Computed values

[PBEsol] SnWO5 (space group Amm2): E_f = -1.83 eV/atom
[MACE-MPA-0 (machine-learned potential)] clinoenstatite (MgSiO3) (space group P21/c): E_f = -2.97 eV/atom [experiment: formation enthalpy = -1545 kJ/mol (298.15 K, critically selected from calorimetric and equilibrium data)]
[PBEsol] MnCoNi6 (space group P4/mmm): E_f = -0.04 eV/atom
[LDA] KBaPbNbO6 (space group F-43m) (remark: doubtful: it includes the strain energy of another functional's geometry): E_f = -2.45 eV/atom
[MACE-MPA-0 (machine-learned potential)] PtPd3Si4 (space group R3): E_f = -0.42 eV/atom
[PBE] WC-type hafnium(III) nitride: E_f = -1.32 eV/atom [experiment: HfN (Fm-3m): formation enthalpy = -369.3 kJ/mol (298 K)]
[LDA] Co2Pt2SiGe (space group P-6m2) (remark: doubtful: it includes the strain energy of another functional's geometry): E_f = -0.27 eV/atom
[PBE] Sc2RuFeO6 (space group R3) (remark: doubtful: it includes the strain energy of another functional's geometry): E_f = -2.23 eV/atom